| crystal | symmetry | case | method | remark | result | measured |
|---|---|---|---|---|---|---|
| PdAuAgBi | R-3m | at 10 GPa | PBE | - | DOS within ~0.2 eV of E_F 0.281 states/eV per atom | - |
| O8Si2TaY | #119 | - | LDA | - | harmonic mean of the directional hole effective masses 2.384 m0 | - |
| Au2Bi | Fd-3m | - | PBEsol | - | atomic volume 21 Å3/atom | volume = 20.87 Å³/atom (diffraction) |
| Cu3Ni | #65 | -2.4% biaxial strain parallel to (100) | PBE | - | atomic volume 11 Å3/atom | - |
| wurtzite CdSe | P63mc | -3% uniaxial strain along [0001] | PBEsol | - | a-axis lattice constant 4.338 Å; lattice constant c 6.802 Å; crystal density 5.734 g/cm3; average nearest-neighbor distance 2.618 Å; min. Se–1NN distance 2.618 Å; distance from Se to its farthest first-shell neighbor 2.624 Å | unstrained CdSe (P63mc): a = 6.05 Å; unstrained CdSe (hexagonal, P63mc): density = 5.67 g/cm³ |
| CoNi2Pt | #12 | - | MACE-MPA-0 (machine-learned potential) | - | atomic volume 12 Å3/atom | - |
| Al4As4In3P3 | #160 | - | LDA | - | calculated E_g (direct) 0.735 eV | - |
| Fe5Ni | #65 | uniaxially strained by -0.5% along [100] | EAM (force field) | - | atomic volume 12 Å3/atom | - |
| HfO2 | Pca21 | - | SevenNet-l3i5+D3(BJ) (machine-learned potential) | - | G_H 108.5 GPa; E_Hill 279.1 GPa; Poisson's ratio ν_H in the Hill approximation 0.286; longitudinal wave velocity of the polycrystalline aggregate 5.871 km s⁻¹; S-wave velocity of the polycrystalline material 3.214 km s⁻¹; Debye characteristic temperature from elastic data 478.4 K | HfO2 (P21/c): shear modulus = 109.2 GPa (powder, sonic resonance at room temperature), Debye temperature = 484 K (polycrystal, from elastic constants, from sonic-resonance elastic moduli); HfO2 (phase not stated): Young's modulus = 220 GPa, Poisson's ratio = 0.25 (bulk value) |
| BaHfO6SrTi | #216 | - | r2SCAN | - | calculated bandgap energy 2.9 eV | - |
| AlAuCs2I6 | #123 | - | r2SCAN | - | calculated bandgap energy 0.0 eV | - |
| MnTi2SnO6 | R3 | +1.5% biaxial strain in the (0001) plane, other dimensions held | PBEsol | doubtful: the k-points may have missed a band edge, or a crossing of bands | average electron effective mass 2.90 m0 | - |
| BiNa2NbO6 | #146 | - | PBE | - | harmonic mean of the directional hole effective masses 4.311 m0 | - |
| O6RuSr2Ti | #87 | in the Sr2ZrRuO6 lattice | PBEsol | - | DOS within ~0.2 eV of E_F 0.653 states/eV per atom; highest spin moment of any atom 0.000 Bohr magnetons; spin polarization near E_F -82.85 % | - |
| InGaAlP3 | P3m1 | +1.2% shear strain between [1-100] and [0001] | GLLB-SC | - | calculated E_g (direct) 1.810 eV | - |
| In4TeS3 | - | sheet, +2% biaxial strain in its plane | PBE | - | strain energy 4.324 meV atom⁻¹; mean normal membrane stress (tension positive) 0.607 N/m | - |